Calculated properties

TaW2 [Fmmm]
functional: PBE
electronic density of states near the Fermi level (within about 0.2 eV): 0.463 states/eV per atom
average v_F: 7.516 10⁵ m/s

orthorhombic Sc2PdCdZn2 [Amm2, #38]
functional: PBE+rVV10L
remark: doubtful: the average over energy may be far from the value at the Fermi level itself, and can even change the other way
electronic density of states near the Fermi level (within about 0.4 eV): 0.810 states/eV per atom

monoclinic Zn2SnGeN4 [Pc, #7], Ga atom occupying a Ge lattice site, 1-in-4 replacement
functional: PET-OMat-S+D3(BJ) (machine-learned potential)
energy of substitution: 0.64 eV

monoclinic Fe2TeSO8F2 [C2, #5]
functional: SevenNet-0 (machine-learned potential)
remark: not the ground state
volume per atom: 13.5 Å³ per atom

rhombohedral GaAlO3 [R32, #155]
functional: PBEsol
average electron effective mass: 0.33 m_0

tetragonal LaSi2TaO8 [I-4m2, #119]
functional: PBE
remark: doubtful
average electron effective mass: 2.25 m_0

ferroelectric LiNbO3 [R3c, #161]
functional: PBE
volume per atom: 10.9 Å³ per atom
measured: volume = 10.61 Å³/atom (293 K, diffraction)

zinc-blende InSb [F-43m]
functional: LDA
volume per atom: 33.7 Å³ per atom
measured: volume = 34.12 Å³/atom (diffraction)

(11-20)-oriented trigonal MgCdS2 surface [P3m1, #156], 6.1 Å thick film
functional: PET-OMat-S (machine-learned potential)
E_surf: 0.44 J/m²

trigonal In2AsSb [P3m1, #156], neutral vacant In site (next to 1 As and 3 Sb), 36-atom supercell
functional: PBEsol
mean outward NN displacement Δr around the defect: -0.521 Å
maximum host-atom displacement Δr_max: 0.569 Å

trigonal SnGe2SeTe2 [P3m1, #156], Ga atom occupying a Ge lattice site (3-fold site), 1-in-8 replacement
functional: r2SCAN
a: 4.169 Å
cell parameter along the c axis: 11.17 Å
mean dopant–neighbour distance over the 3 closest atoms: 2.888 Å
ΔV/V (per-atom volumes): -0.624 %

orthorhombic MgSnGeO5 [Amm2, #38], N atom occupying an O lattice site (site 6 of 6), 1-in-30 replacement
functional: PBE
total spin magnetic moment of the cell: 1 Bohr magnetons
highest spin magnetic moment among all atomic sites: 0.642 Bohr magnetons